DFT results

Task: estimate the PBEsol+DMFT result for RhTa3 in Pm-3n, #223.
Answer: largest local d moment surviving at long times in the paramagnet 0.000 Bohr magnetons, maximum short-time (τ = 0) d-shell moment 1.295 Bohr magnetons and mass enhancement m*/m 1.024

Q: What does r²SCAN give for RhIrW2 in P4/mmm, #123?
A: The volume per atom is 14.8 Å3/atom.

Task: estimate the SevenNet-l3i5 (machine-learned potential) result for CrPt5 in P-62m (remark: not the ground state).
Answer: wavenumber of the lowest-lying optical phonon at the Brillouin zone centre (negative if imaginary) 62.20 1/cm

Task: estimate the r²SCAN+rVV10 result for CoMgGe in P4/nmm, #129 (+1.5% biaxial strain in the (001) plane).
Answer: computed energy gap 0.00 eV

Task: estimate the HSE06 result for InGa2Ca2 in Immm, #71.
Answer: computed energy gap 0.00 eV

Q: What does r²SCAN+rVV10 give for MnSeF in P3m1 (+1.5% shear strain between [11-20] and [1-100])?
A: The DOS near E_F (about ±0.2 eV) is 0.325 states/eV per atom, the Fermi-surface average of v_F is 3.208 10⁵ m/s, the spin polarization near E_F is 99.98 %, the largest local magnetic moment (spin contribution) is 3.978 Bohr magnetons, the E(ε) − E(0) is 0.250 meV atom⁻¹ and the shear component of the stress tensor is 0.328 GPa.

Q: What does PBEsol give for Al3Ga3N2Sb4 in P3m1, #156 (remark: doubtful: the cell is unstable against strain in DFT)?
A: The C11 is 30.93 GPa, the C12 is 89.11 GPa, the C13 is 42.64 GPa, the C33 is 135.6 GPa and the C44 is 22.51 GPa.

Task: estimate the PBEsol result for MgGeN2 in Cm, #8.
Answer: Hill shear modulus 78.51 GPa, aggregate Young's modulus Y (VRH) 201.0 GPa, ν (Hill average) 0.280, longitudinal sound speed in the polycrystalline material 7.653 km/s and shear sound speed (polycrystalline) 4.232 km/s

Task: estimate the AM05 result for La3SnO in Pm-3m (+1.6% biaxial strain in the (001) plane, other dimensions held).
Answer: DOS near E_F (about ±0.2 eV) 1.002 states/eV per atom, E(ε) − E(0) 6.634 meV atom⁻¹ and mean in-plane stress (negative in compression) 2.678 GPa

Task: estimate the r²SCAN result for BeZn2Se3 in P3m1 (at 1 GPa) (remark: without LO-TO splitting).
Answer: ω_max(Γ) 526 1/cm
In experiments on BeZn2Se3 (alloy, F-43m) at ambient pressure, the highest zone-centre phonon is 466 cm⁻¹ (Raman backscattering).

Task: estimate the HSE06 result for In4BAs5 in R3m (on the lattice of In4BSb5).
Answer: computed energy gap 0.00 eV

Q: What does MACE-MPA-0 (machine-learned potential) give for VTaCN in Imm2, #44?
A: The Hill shear modulus is 121.5 GPa, the aggregate Young's modulus Y (VRH) is 322.2 GPa, the ν (Hill average) is 0.325, the longitudinal sound speed in the polycrystalline material is 6.696 km/s, the shear sound speed (polycrystalline) is 3.406 km/s and the Debye temperature (elastic) is 523.7 K.

Task: estimate the r²SCAN+SOC result for Cu2ScCaGe2 in P-3m1, #164.
Answer: heat of formation -0.62 eV atom⁻¹

Q: What does r²SCAN give for AgYTe2 in P-3m1, #164?
A: The computed min. direct gap is 1.458 eV.

Q: What does MS2 give for AlTaTiN in P-6m2, #187?
A: The DOS near E_F (about ±0.2 eV) is 0.396 states/eV per atom.

Q: What does HSE06 give for Nb3TiTa2 in R-3m, #166?
A: The heat of formation is 0.09 eV atom⁻¹.